DFT results

Ga5SbAs4 (I-4m2)
functional: GGA-PBEsol
shear modulus (VRH average): 39.70 GPa
E_VRH: 98.85 GPa
c11: 125.2 GPa
c12: 22.85 GPa
c13: 46.08 GPa
c33: 101.4 GPa

Al3Zr2 (P4/m)
functional: r²SCAN
volume per atom: 18.6 Å3/atom

RbTlTe (R3m)
functional: vdW-DF-C09
formation enthalpy: -0.68 eV atom⁻¹

TeO3 (R-3c), -1.5% uniaxial strain along [0001]
functional: r²SCAN
volume per atom: 11.5 Å3/atom
expt.: unstrained TeO3 (R-3c): volume = 11.35 Å³/atom (diffraction)

C15 Co2Ti (Fd-3m), (110) biaxial strain, ε = +1%
functional: MEAM (force field)
volume per atom: 12.3 Å3/atom
expt.: unstrained Co2Ti (Fd-3m): volume = 12.55 Å³/atom (diffraction)

InVHf2 (P4/mmm)
functional: optB86b-vdW
formation enthalpy: -0.08 eV atom⁻¹

Nb2TaTiN4 (P4mm)
functional: PBEsol+DMFT
remark: doubtful: differences from other cells or methods may come from unequal k-meshes, smearings or other settings
m*/m_band: 1.110

Mg2C3 (C2/m), +3% biaxial strain in the (100) plane
functional: r²SCAN
lowest zone-center optical phonon frequency (negative if imaginary): 201.9 cm-1

CdRbSb (P63/mmc)
functional: r²SCAN
formation enthalpy: -0.52 eV atom⁻¹

AgInP2Se5S (P1)
functional: r²SCAN+D3(BJ)
formation enthalpy: -0.34 eV atom⁻¹

Au2InSb (Pm), [010] axis strained uniaxially by -1.5%
functional: r²SCAN
lattice parameter a: 4.204 Å
unit cell dimension b: 3.869 Å
lattice parameter c: 5.577 Å
density ρ: 11.86 g/cc
mean nearest-neighbor separation: 2.801 Å
min. Sb–1NN distance: 2.805 Å

TiTaSiC3 (P3m1)
functional: RPA@PBEsol
remark: doubtful: it includes the strain energy of another functional's geometry
formation enthalpy: -0.04 eV atom⁻¹

ordered In0.75Ga0.25As (Pmm2)
functional: r²SCAN
volume per atom: 27.0 Å3/atom

ordered Na1.5Li0.5SrSe2 (Cm)
functional: r²SCAN
static dielectric constant: 9.4

SnGeSTe (Pmn21)
functional: r²SCAN+rVV10
mh* (harmonic average over directions): 0.218 m_e
frequency of the highest optical mode at Γ in the computed cell: 271.9 cm-1

CrB-type YSi, [100] axis strained uniaxially by -1.6%
functional: OFR2
computed band gap: 0.00 eV
expt.: unstrained YSi (Cmcm): band gap = 0 eV (metallic, no gap)

ordered Ti0.5Hf0.5WN2 (Pmm2)
functional: rSCAN
remark: doubtful: it includes the strain energy of another functional's geometry
formation enthalpy: -1.09 eV atom⁻¹

NiIrW2 (Pmmm)
functional: HSE
DOS within ~0.4 eV of EF: 0.446 states/eV per atom
frequency of the highest optical mode at Γ in the computed cell: 247.7 cm-1

Cd2OTe (I-42d), (001) biaxial strain, ε = -1.5%
functional: PET-OMat-S (machine-learned potential)
strain energy: 1.540 meV atom⁻¹
average in-plane stress (tensile positive): -0.651 GPa

SrPdH6 (R-3m)
functional: DD-r²SCANH
computed smallest valence-to-conduction band gap at the same k-point: 4.155 eV

ZnSr2NAs (P21/m)
functional: GGA-PBEsol
transverse sound velocity vt of the polycrystalline aggregate: 2.636 km/s
Debye temperature from elastic constants: 310.7 K

NiAs-type AlP (P63/mmc), pressure: 4 GPa
functional: LDA
DOS within ~0.2 eV of EF: 0.163 states/eV per atom
average vF: 6.214 10⁵ m/s

Cs3Au2Br (P4/mmm)
functional: HSE
computed band gap: 2.02 eV

rhombohedral LaFeO3 (R-3c), -1% uniaxial strain along [0001]
functional: PBEsol+SOC
net magnetic moment μ: 0.72 Bohr magnetons per atom
expt.: unstrained LaFeO3 (orthorhombic perovskite, Pnma): saturation moment per atom = 0.0088 μB (single crystal, in a saturating field, weak ferromagnetic moment of canted antiferromagnet)